compound, space group, case, theory, remark, result, lab value
Mn₂Re₂O₇, Fd3̄m, -, PBEsol, -, "ρ 7.832 g/cc; average nearest-neighbour interatomic distance 2.003 Å; unit-cell parameter a 10.03 Å; ⟨dNN⟩ (Mn site, 2-fold coordination) 2.171 Å", -
ordered In₀.₅Al₀.₅P₀.₅As₀.₅, P3m1, +1% biaxial strain in the (0001) plane, GW (G0W0 from PBE), -, theoretical minimum vertical band gap 1.876 eV, -
L21 Co₂CrSi, -, -, PBE, -, "ρ 7.361 g/cc; average nearest-neighbour interatomic distance 2.439 Å; unit-cell parameter a 5.632 Å; ⟨dNN⟩ (Cr site, 8-fold coordination) 2.439 Å", -
YSc₂N₃, P3̄m1, -, PBE, -, mean atomic volume 13 A^3/atom, -
GaP, P6₃mc, on the lattice of InP, GFN1-xTB (tight binding), -, polycrystalline shear modulus in the Voigt-Reuss-Hill approximation 28.49 GPa; Young's modulus (Voigt–Reuss–Hill average) 64.56 GPa; c11 71.15 GPa; c12 11.96 GPa; c13 7.18 GPa; c33 69.23 GPa, "unstrained GaP (F-43m): shear modulus = 56.5 GPa, Young's modulus = 142 GPa"
Cs2S, P63/mmc, -, PBEsol, without LO-TO splitting, highest optical phonon frequency at Γ 153 cm⁻¹, -
Sc₃Ta₃Cd₂, P4̄m2, -, PET-OMat-S (machine-learned potential), -, lowest ω_opt(Γ) (< 0 if imaginary) 80.13 cm⁻¹, -
alpha-SnSe, Pnma, -, r²SCAN+rVV10, -, lowest ω_opt(Γ) (< 0 if imaginary) 33.69 cm⁻¹, -
MnFeNi₂, Pmmm, -, PBE, -, mean atomic volume 12 A^3/atom, -
orthorhombic BaTiO₃, -, -2.4% biaxial strain in the (001) plane, PET-MAD-S 1.6 (machine-learned potential), -, mean atomic volume 13 A^3/atom, unstrained BaTiO3 (Amm2): volume = 12.85 Å³/atom (diffraction)
ordered Hf₁.₅Ti₁.₅N₂O₃, Cm, +2.4% biaxial strain in the (001) plane, PBEsol, -, theoretical minimum vertical band gap 2.056 eV, -
cubic pyrochlore Pb₂Ta₂O₇, -, -, PBE, -, electron band mass 1.03 m_0, -
SnGe2SiO8, C2, -, PBE, -, mean atomic volume 16 A^3/atom, -
Ge₃HfO₈, Immm, "+1.5% uniaxial strain along [010], other dimensions held", PBEsol, -, electron band mass 0.26 m_0, -
In₂CS, R3m, -, vdW-DF2, -, polycrystalline shear modulus in the Voigt-Reuss-Hill approximation 23.35 GPa; Young's modulus (Voigt–Reuss–Hill average) 60.17 GPa; c11 93.86 GPa; c12 33.12 GPa; c13 20.86 GPa; c33 90.78 GPa, -
NaScBi₂Sb₂, Pm, -, AM05, -, mean atomic volume 27 A^3/atom, -
Sn₃Ge₂Si, P3m1, -, PET-OMat-S (machine-learned potential), -, mean atomic volume 30 A^3/atom, -
Sn3Ge3N8, P-6, -, r²SCAN+rVV10, doubtful, directionally averaged hole effective mass (harmonic mean) 1.586 m_0, -
ordered W₀.₅Mo₀.₅O₃, P2₁, -1% biaxial strain in the (001) plane, PET-MAD-S 1.6 (machine-learned potential), -, E_strain 2.061 meV per atom; average in-plane stress (σxx + σyy)/2 (tensile > 0) 0.497 GPa, -
ordered ScGa₀.₅Al₀.₅S₃, R3, -1% uniaxial strain along [0001], TPSS, -, theoretical minimum vertical band gap 2.019 eV, -
BiSbTe₃, -, "two-dimensional (2D) nanosheet, -0.5% biaxial strain in its plane", PBE, -, electron band mass 0.10 m_0, -
ZrVN₂, P4/mmm, -, PBE, not the ground state, electronic DOS in a window of about ±0.2 eV centered on the Fermi energy 0.732 states/eV per atom; mean carrier speed at the Fermi energy 3.696 10⁵ m/s; near-EF spin polarization 46.92 %; maximum local spin moment 1.237 Bohr magnetons, -
MoZrTiS₆, -, two-dimensional (2D) nanosheet, LDA, -, total magnetic moment per atom 0.1 Bohr magnetons per atom, -
CdZn4S5, I-4m2, -, PBEsol, without LO-TO splitting, highest optical phonon frequency at Γ 329 cm⁻¹, -
HfMo₂N₃, P3̄m1, -, PBEsol, -, mean atomic volume 10 A^3/atom, -
MgMnS₂, P4̄m2, -, AM05+U, -, maximum local spin moment 4.546 Bohr magnetons, -
K₂PdCl₄, P4/mmm, +3.6% biaxial strain in the (100) plane, PBEsol, -, electron band mass 1.04 m_0, -
ordered Sc₀.₅Ga₀.₅N, P3̄m1, on the lattice of ScAlN2, PBE, -, "average nearest-neighbour interatomic distance 2.147 Å; ⟨dNN⟩ (Ga site, 6-fold coordination) 2.125 Å", -
NiCoO₂, R3̄m, +0.75% biaxial strain in the (0001) plane, PBEsol, doubtful, electronic DOS in a window of about ±0.2 eV centered on the Fermi energy 0.439 states/eV per atom, -
PdNiGeSi, Pm, -3% uniaxial strain along [100], PBEsol, -, electronic DOS in a window of about ±0.4 eV centered on the Fermi energy 0.289 states/eV per atom; E_strain 5.810 meV per atom; tension-positive uniaxial stress -4.378 GPa, -
Hg₆Si₂O₇, -, two-dimensional (2D) nanosheet, PBE, -, ionization potential (IP) 5.6 eV, -
CdMnCl₄, -, "two-dimensional (2D) nanosheet, +2% uniaxial strain in its plane, at right angles to a shortest lattice vector", PBE+U, -, EA 3.7 eV, -